Simulation summary

La4GaTe3 (No. 13) by DFT (r2SCAN) → plasma frequency anisotropy ω_p,mid/ω_p,max along the principal axes 0.95, solar absorptance of a flat surface 63 %, visible light transmittance of a film 10 nm thick 56 %, plasmonic quality factor −ε_1/ε_2 at 633 nm 0.00, reflectance (633 nm) 33 %, polarization-dependent reflectance difference (633 nm) 3 points
SrCo2Al9 (No. 141) by DFT (r2SCAN) → cell volume per atom 16.1 Å³/atom
Ba13O12 (No. 87) by DFT (r2SCAN) → transparency bandwidth above the lowest plasmon energy 3.40 eV, width of the energy window where the principal components of Re ε differ in sign 0.41 eV, C*_ab 7, perceptual lightness L* 37, CIELAB a* -1, color coordinate b* -7
monoclinic La2SiO5 by DFT-PBEsol → theoretical density 5.55 g/cm^3, formation energy ΔE_cp relative to the most competing phases -33 meV per atom
MoOsB4 (Pmma), (102) surface by DFT (r2SCAN) → work function φ 4.92 eV
WTcSiP (No. 25) by DFT (r2SCAN) → magnetic moment 0.00 μB/atom
(211) LaAl3Sn2O8 surface (No. 224) by DFT (r2SCAN) → E_vac − E_VBM 4.45 eV
LaYScAlO6 (No. 4) by r²SCAN with the gap of HSE06, with independent particles → maximum principal long-wavelength index of refraction 2.00, effective single-oscillator energy 10.6 eV
ZnGa2GeP4 (No. 82), start: HSE06 by GW (G0W0 from HSE06) → calculated energy gap 1.95 eV
Pt2SiS6 (No. 58) by Boltzmann equation in r²SCAN+rVV10 → off-diagonal fraction κ_OD/κ_L at 300 K (BTE, r2SCAN) 5.48 %, mean relative spectral width of the phonon modes at 300 K from Boltzmann transport theory at the r²SCAN level 2.84 %
ZnSnP2 (No. 115), temperature: 300, grain: 20 by Boltzmann equation in PET-MAD, on a structure that the potential relaxed and DFT didn't → relative weight of the Wigner coherence term in κ_lat at 300 K (BTE with an ML interatomic potential) 0.06 %, MLIP-BTE ratio of four-phonon to total scattering for heat-conducting modes at T = 300 K 17.4 %, phonon mean free path at which the normalized cumulative κ_L reaches 0.5 (BTE with an MLFF, T = 300 K) 370.5 nm, κ_lat (a axis, 300 K, MLIP-BTE) 45.16 W m-1 K-1, lattice thermal conductivity along the b axis at 300 K from the Boltzmann transport equation with a machine-learning potential 45.16 W m-1 K-1, c-axis lattice thermal conductivity at 300 K from the Boltzmann transport equation with a machine-learned potential 41.24 W m-1 K-1 [expt.: ZnSnP2 (I-42d): thermal conductivity 4.2 W/(m K) (polycrystal, 300 K, flash thermal diffusivity)]
GeSiB39As39 (No. 25) by hybrid DFT (HSE06) → cell volume per atom 13.8 Å³/atom